How well do first-principles methods describe Rb3Bi5Cu2S10 (Pnnm)?

### Volume
| source | value | notes |
|---|---|---|
| r²SCAN+rVV10 | 26.1 Å³/atom | calculated |
| lab | 26.41 Å³/atom | diffraction |